Simulation summary

DFT-PBEsol run on ordered Sc2BiSe0.5S0.5 (I-4m2, tetragonal) finished: formation energy per atom = -1.2 eV per atom
PET-MAD-S 1.6 (machine-learned potential) run on copper silver sulfide (AgCuS) (Cmcm, orthorhombic) finished: volume per atom = 18 Å³/atom [measured: volume 18.00 Å³/atom (diffraction)]
SCC-DFTB (tight binding) run on metallic silver (Ag) finished: density of states within about 0.2 eV of the Fermi energy = 0.338 states/eV per atom, ⟨v_F⟩ = 11.67 10⁵ m/s
DFT (LDA) run on MoAl (Pmma) finished: calculated band gap = 0.0 eV
DFT (r2SCAN) run on Ta4TiPt3 (Cmmm) finished: volume per atom = 17 Å³/atom
DFT (r2SCAN) run on NaSeO4 (P-1, triclinic) finished: median of the energy distribution of optical transitions = 9.768 eV
DFT-PBEsol run on Hf2Ti2In (Pmmm), +1% biaxial strain in the (001) plane (remark: doubtful) finished: total energy per atom referenced to zero strain = 1.361 meV atom⁻¹
DFT (r2SCAN) run on V2NiCoSb4 (P-3m1, trigonal), +0.75% biaxial strain parallel to (0001) finished: volume per atom = 18 Å³/atom